Calculated properties

## Bi$_3$InS$_6$ (space group R3m)
rVV10 results
compression modulus: 39 GPa

## CuAgHgGeSe$_3$Te (space group P1)
PET-OMAD-S (machine-learned potential) results
compression modulus: 52 GPa

## MgAg$_2$TiS$_4$ (space group I$\bar{4}$)
MACE-MPA-0 (machine-learned potential) results
compression modulus: 48 GPa

## Cu2Si (space group P-62m)
PBEsol results
compression modulus: 155 GPa

## ZrTiSnS$_6$ (space group P3m1)
HSE06+D3(BJ) results
compression modulus: 46 GPa

## TaSn$_2$S$_2$Se$_4$ (space group P3m1)
rVV10 results
compression modulus: 37 GPa

## GdAuZn$_2$Ga (space group I$\bar{4}$m2)
HSE06 results
compression modulus: 83 GPa

## ordered Cd$_{0.75}$Hg$_{0.25}$S$_{0.5}$Te$_{0.5}$ (space group P3m1)
N12 results
compression modulus: 45 GPa

## Ta$_2$WCo (space group Fm$\bar{3}$m)
PBEsol results
compression modulus: 240 GPa

## rock-salt RbH
LDA results
compression modulus: 15 GPa
experimental value: bulk modulus = 10 GPa (powder, high-pressure X-ray diffraction)

## hydrophilite (CaCl$_2$)
PBEsol results
compression modulus: 20 GPa

## Zr$_4$PdZn (space group P4/mmm)
PET-OMat-S (machine-learned potential) results
compression modulus: 102 GPa